First-principles data

compound; space group; experiment; functional; computed VBM–CBM gap [eV]
zinc-blende GaAs; F-43m; band gap = 1.43 eV (bulk); GW (G0W0@r²SCAN); 1.45
potassium magnesium chloride; P4/mbm; -; GW (G0W0@r²SCAN); 8.07
copper(II) pyrovanadate; C2/c; band gap = 1.91 eV (optical absorption edge); DFT-HSE06; 2.77
BaYSi4N7; P63mc; optical gap = 4.9 eV (for creating an exciton, at an unstated temperature, by diffuse reflectance); DFT-HSE06; 4.20